DFT results

According to HSE, BaTe₄O₉ (C2/c) has a calculated least direct gap of 4.42 eV.

At the Boltzmann equation in r2SCAN level, NiSi₃P₄ (I4̄2m) shows a share of the lattice thermal conductivity that is tunnelling between modes at 300 K by the Boltzmann equation in r2SCAN of 0.27 %, a ratio of the best direction's lattice thermal conductivity to the worst's at 300 K by the Boltzmann equation in r2SCAN of 1.16, a lattice thermal conductivity in r2SCAN at 300 K in the worst direction of 41.9 W/(m K), a mean width of the phonons, as a share of their frequency, at 300 K by the Boltzmann equation in r2SCAN of 0.40 % and a mean lattice thermal conductivity at 300 K by the Boltzmann equation in r2SCAN of 46.39 W/(m K). Experiment gives NiSi3P4 (I-42m) a thermal conductivity of 10 W/(m K) (polycrystal, 300 K, PPMS thermal transport option).

At the r²SCAN level, monoclinic HfO2 (P21/c) shows a density of 10.10 g/cm³, an energy above competing phases of -389 meV/atom and a cohesive energy of 7.82 eV/atom. As measured, it has a density of 10.108 g/cm³ (monoclinic, baddeleyite type, 298 K, X-ray density) and a cohesive energy of 7.6959 eV per atom (monoclinic, 0 K).

According to r²SCAN, MnCo₅Ga₄ (R3̄m) (remark: the magnetic order is undecided) has a magnetic moment of 0.0 μB/atom.

At the HSE level, Sn₄SiS₆ (Cc) shows a calculated least direct gap of 1.79 eV.

At the HSE level, TlTiO(AsO₄) (Pna2₁) shows a formation energy of -2.0 eV/atom.

According to r2SCAN+rVV10, the (100) surface plane of Zr₂RhCu (P2₁/m) has a work function of 3.8 eV.

At the HSEsol level, K3SbSe4 (R3c) (remark: without LO-TO splitting) shows a highest zone-center phonon of 271 cm-1.

At the r²SCAN level, Hf2Cr3Si (P63/mmc) shows a density of 9.98 g/cm³, an energy above competing phases of 171 meV/atom, a cohesive energy of 4.87 eV/atom and a states at Fermi level of 0.81 per eV per atom.

At the r²SCAN level, the (301) surface plane of SnSiO₄ (I4̄) (remark: may be polar) shows a surface energy of 1.2 J/m2.

At the HSE level, CaZnSe₂ (Pmn2₁) shows a calculated least direct gap of 2.56 eV.

According to r²SCAN, La₂Pt₄Al₃ (Cmce) has a density of 11.02 g/cm³, an energy above competing phases of 56 meV/atom, a cohesive energy of 5.76 eV/atom and a states at Fermi level of 0.47 per eV per atom.

According to G₀W₀@r2SCAN, TiS (P6̄m2) has a lifetime of electrons at 2 eV by G0W0 of 5.4 fs, an inelastic mean free path of electrons at 2 eV by G0W0 of 1.4 nm, an inelastic mean free path of electrons at 5 eV by G0W0 of 0.6 nm, a lifetime of holes at 2 eV by G0W0 of 3.6 fs and an inelastic mean free path of holes at 2 eV by G0W0 of 1.54 nm.

At the r2SCAN+rVV10 level, the (010) surface plane of Sr₂CaAs₂ (Ibam) shows an ionization potential of 3.8 eV.

At the TASK level, zircon-type HfSiO₄ shows a calculated excess of the least direct gap over the band gap in TASK of 0.33 eV.

According to r²SCAN, CaMgAl (Cmcm) has a bulk modulus of 43 GPa.

At the r²SCAN level, Cs6RbP (C2/c) shows a volume of 98 Å³/atom.

According to HSE, NaZn₂InTe₄ (I4̄2m) has a calculated band gap of 1.8 eV.

At the r²SCAN level, SrCaLaBiO₆ (Pc) shows a static dielectric constant of 19.

At the HSE level, In₂SiO₅ (C2/c) shows a volume of 12 Å³/atom.

At the Boltzmann equation in the hybrid HSE06 level, Cu₂MgSiSeS₃ (Cm) (temperature: 300) shows a mean lattice thermal conductivity at 300 K by the Boltzmann equation in HSE06 of 4.92 W/(m K), a lattice thermal conductivity in its worst direction at 300 K by the Boltzmann equation in HSE06 of 4.45 W/(m K), a ratio of the best direction's lattice thermal conductivity to the worst's at 300 K by the Boltzmann equation in HSE06 of 1.17, a mean width of the phonons, as a share of their frequency, at 300 K by the Boltzmann equation in HSE06 of 2.90 % and a share of the lattice thermal conductivity that is tunnelling between modes at 300 K by the Boltzmann equation in HSE06 of 2.80 %.

At the r²SCAN level, Cu2MgGeTe4 (I-42m) shows a rise of the highest Raman-active line for 1% of linear compression of 11.4 cm⁻¹.

According to r²SCAN, La₂Ni₂Ag (Cmmm) has a formation energy of -0.3 eV/atom.

At the BSE on r2SCAN level, Mg₂ZnO₃ (P3̄m1) shows a linear dichroism of the O K edge of 1.18 Mb and a depth of the O K edge's first peak under the conduction band by the Bethe-Salpeter equation of -1.4 eV.